Calculated properties

Formula	Symmetry	System	Method	Theoretical band gap Eg [eV]	measured
BN	Fmm2	-	mBJ	5.0	BN (hexagonal, P63/mmc): band gap 6.4 eV (approximate)
perovskite potassium trifluorozincate	-	-	PBE	3.7	-
TiH2	I4/mmm	on the lattice of ZrH2	r2SCAN	0.0	unstrained TiH2 (Fm-3m): band gap 0 eV (metallic, no gap)
zinc-blende beryllium telluride	-	-	PBE0@PBE	3.2	band gap 2.7 eV (zincblende)